r2SCAN meta-GGA run on TiFeNi2 (I4/mmm) (remark: doubtful) finished: C12 = 166.6 GPa, C13 = 131.1 GPa, C33 = 314.1 GPa, C44 = 121.6 GPa, largest local spin magnetic moment μ_spin = 2.603 μ_B, ν_VRH = 0.288
r2SCAN meta-GGA run on CoPtAs (F-43m), on the lattice of CoNiAs finished: C12 = 355.2 GPa, C44 = 71.81 GPa, largest local spin magnetic moment μ_spin = 0.441 μ_B, ν_VRH = 0.447, longitudinal sound velocity vl (polycrystalline) = 5.453 km/s, polycrystalline transverse sound velocity = 1.685 km/s
GGA-PBEsol run on MnCo2Si (Fm-3m), on the lattice of MnRh2Si finished: C12 = 56.39 GPa, C44 = 71.47 GPa, largest local spin magnetic moment μ_spin = 3.164 μ_B, ν_VRH = 0.220, longitudinal sound velocity vl (polycrystalline) = 5.094 km/s, polycrystalline transverse sound velocity = 3.052 km/s; vs experiment: unstrained MnCo2Si (L21, Fm-3m): ordered moment 3.6 μB (for Mn)
BEEF-vdW run on AlCo2Ge (Fm-3m) finished: C12 = 128.0 GPa, C44 = 93.85 GPa, largest local spin magnetic moment μ_spin = 0.657 μ_B, ν_VRH = 0.298, longitudinal sound velocity vl (polycrystalline) = 6.006 km/s, polycrystalline transverse sound velocity = 3.224 km/s
r2SCAN meta-GGA run on MnCrW2 (Fm-3m), in the unit cell of Nb2CrMn finished: C12 = 129.7 GPa, C44 = 92.85 GPa, largest local spin magnetic moment μ_spin = 2.502 μ_B, ν_VRH = 0.293, longitudinal sound velocity vl (polycrystalline) = 4.715 km/s, polycrystalline transverse sound velocity = 2.551 km/s
GGA-PBEsol run on Au2MnCd (Fm-3m) finished: C12 = 125.3 GPa, C44 = 60.12 GPa, largest local spin magnetic moment μ_spin = 3.893 μ_B, ν_VRH = 0.423
GGA-PBEsol run on InAg2Pr (Fm-3m) (remark: not the ground state) finished: C12 = 66.98 GPa, C44 = 31.61 GPa, largest local spin magnetic moment μ_spin = 1.969 μ_B, ν_VRH = 0.360, longitudinal sound velocity vl (polycrystalline) = 3.471 km/s, polycrystalline transverse sound velocity = 1.623 km/s
r2SCAN meta-GGA run on CrS (P63/mmc) (remark: not the ground state) finished: C12 = 81.80 GPa, C13 = 47.01 GPa, C33 = 171.7 GPa, C44 = 20.17 GPa, largest local spin magnetic moment μ_spin = 3.832 μ_B, ν_VRH = 0.364; vs experiment: CrS (C2/c): ordered moment 3.4 μB (for Cr, 77 K)
GGA-PBEsol run on LaNiO2 (P4/mmm) finished: C12 = 137.3 GPa, C13 = 86.89 GPa, C33 = 254.4 GPa, C44 = 54.21 GPa, ν_VRH = 0.304, longitudinal sound velocity vl (polycrystalline) = 5.995 km/s
GGA-PBEsol run on CdFe2Mn (P4/mmm) finished: C12 = 144.4 GPa, C13 = 104.9 GPa, C33 = 188.7 GPa, C44 = 84.31 GPa, largest local spin magnetic moment μ_spin = 3.201 μ_B, magnetocrystalline anisotropy K per atom (K > 0 for an easy axis) = -0.050 meV/atom
GGA-PBEsol run on MnRhAgSn (F-43m) finished: C12 = 144.9 GPa, C44 = 72.20 GPa, largest local spin magnetic moment μ_spin = 3.813 μ_B, ν_VRH = 0.422
GGA-PBEsol run on L12 FeNi3 finished: C12 = 179.0 GPa, C44 = 148.2 GPa, largest local spin magnetic moment μ_spin = 2.870 μ_B, ν_VRH = 0.291, longitudinal sound velocity vl (polycrystalline) = 6.391 km/s, polycrystalline transverse sound velocity = 3.469 km/s; vs experiment: C12 148 GPa (298 K), C44 124 GPa (298 K), ordered moment 3 μB (for Fe, ordered alloy, approximate value, neutron scattering)
GGA-PBEsol run on NiCoFeMn (I-4m2) finished: C12 = 183.1 GPa, C13 = 191.6 GPa, C33 = 401.3 GPa, C44 = 186.8 GPa, largest local spin magnetic moment μ_spin = 1.912 μ_B, ν_VRH = 0.264; vs experiment: NiCoFeMn (Fm-3m): Poisson's ratio 0.22 (polycrystal)
r2SCAN meta-GGA run on CuCoRhW (F-43m), in the unit cell of NbRhCoCu finished: C12 = 222.1 GPa, C44 = 110.8 GPa, largest local spin magnetic moment μ_spin = 1.391 μ_B, ν_VRH = 0.413
GGA-PBEsol run on Co2USi2 (P4/nmm) finished: C12 = 122.8 GPa, C13 = 172.8 GPa, C33 = 276.5 GPa, C44 = 61.50 GPa, ν_VRH = 0.358, longitudinal sound velocity vl (polycrystalline) = 5.351 km/s
GGA-PBEsol run on PbCoMgLi (F-43m) finished: C12 = 58.97 GPa, C44 = 63.78 GPa, ν_VRH = 0.257, longitudinal sound velocity vl (polycrystalline) = 4.144 km/s, polycrystalline transverse sound velocity = 2.369 km/s, elastic Debye temperature θD = 312.2 K
r2SCAN meta-GGA run on PuS (Pm-3m) finished: C12 = 59.73 GPa, C44 = 45.52 GPa, largest local spin magnetic moment μ_spin = 5.676 μ_B, ν_VRH = 0.284, longitudinal sound velocity vl (polycrystalline) = 3.692 km/s, polycrystalline transverse sound velocity = 2.029 km/s
r2SCAN meta-GGA run on Co2NiTi (P4/mmm) (remark: doubtful) finished: C12 = 172.8 GPa, C13 = 139.1 GPa, C33 = 226.1 GPa, C44 = 142.1 GPa, largest local spin magnetic moment μ_spin = 1.326 μ_B, ν_VRH = 0.280
PBEsol+D3(BJ) run on NpS (Pm-3m) finished: C12 = 80.98 GPa, C44 = 64.12 GPa, largest local spin magnetic moment μ_spin = 3.674 μ_B, ν_VRH = 0.280, longitudinal sound velocity vl (polycrystalline) = 4.012 km/s, polycrystalline transverse sound velocity = 2.219 km/s; vs experiment: NpS (Fm-3m): ordered moment 0.9 μB (for Np, 4.2 K)
GGA-PBEsol run on Ir2FeZn (Fm-3m) finished: C12 = 220.7 GPa, C44 = 151.5 GPa, largest local spin magnetic moment μ_spin = 3.077 μ_B, ν_VRH = 0.325, longitudinal sound velocity vl (polycrystalline) = 5.000 km/s, polycrystalline transverse sound velocity = 2.546 km/s
GGA-PBEsol run on rock-salt NpN finished: C12 = 103.8 GPa, C44 = 61.69 GPa, largest local spin magnetic moment μ_spin = 2.374 μ_B, ν_VRH = 0.309, longitudinal sound velocity vl (polycrystalline) = 4.589 km/s, polycrystalline transverse sound velocity = 2.411 km/s; vs experiment: ordered moment 1.4 μB (polycrystal, for Np)
B3PW91 run on B1 SrO (remark: doubtful) finished: C12 = 49.54 GPa, ν_VRH = 0.235, longitudinal sound velocity vl (polycrystalline) = 5.846 km/s; vs experiment: C12 43.5 GPa (cubic, single crystal, 300 K), Poisson's ratio 0.235 (isotropic average of measured elastic constants), longitudinal speed of sound 5.761 km/s (240 K, Hill average of single-crystal elastic constants)
r2SCAN meta-GGA run on Cu2PtMn (P4/mmm) finished: C12 = 146.9 GPa, C13 = 139.0 GPa, C33 = 217.3 GPa, C44 = 103.6 GPa, largest local spin magnetic moment μ_spin = 4.173 μ_B, element-resolved orbital moment for the most magnetic element = 0.014 μ_B
r2SCAN meta-GGA run on CrH3 (Pm-3m) finished: C12 = 40.57 GPa, C44 = 108.7 GPa, largest local spin magnetic moment μ_spin = 2.878 μ_B, ν_VRH = 0.161, longitudinal sound velocity vl (polycrystalline) = 8.481 km/s, polycrystalline transverse sound velocity = 5.391 km/s